orthorhombic In2HgSe3 (Pmma) / r2SCAN+rVV10 / volume: 31 Å³ per atom
orthorhombic In2PtSr (Cmcm) / r2SCAN+rVV10 / volume: 24 Å³ per atom
CaCuSn3 (Cmmm) / r2SCAN+rVV10 / volume: 25 Å³ per atom
trigonal SF72Se11 (P-3) / optB86b-vdW / volume: 14 Å³ per atom
hexagonal Al3Zr2C4 (P6_3/mmc), no spin / r²SCAN / volume: 12 Å³ per atom
monoclinic Ta16ZnBa7O48 (Cm) / B3LYP / volume: 16 Å³ per atom
wolframite-type MoMnO4 / HSE06 / volume: 11 Å³ per atom [experimental value: MoMnO4 (C2/m): volume 14.23 Å³/atom (diffraction)]
monoclinic Sn7Ge16TaO48 (C2) / r²SCAN / volume: 13 Å³ per atom
orthorhombic PdCdO2 (Pmna) / r²SCAN / volume: 14 Å³ per atom
trigonal Ta7Ba8O24 (P3m1) / r²SCAN / volume: 14 Å³ per atom
cubic ZrCu4Te4 (P-43m) / r2SCAN+rVV10 / volume: 25 Å³ per atom
orthorhombic Cu2Y3 (Cmmm) / r²SCAN / volume: 24 Å³ per atom
orthorhombic Zn3Pd2Sr (Cmcm) / r²SCAN / volume: 19 Å³ per atom
trigonal TiTeSe (P3m1) / r2SCAN+D4 / volume: 25 Å³ per atom
tetragonal ordered Hg0.25Cd0.75Se (P-4m2) / r2SCAN+rVV10 / volume: 29 Å³ per atom
monoclinic Cd16Hg15MgO32 (C2/m) / r2SCANh / volume: 15 Å³ per atom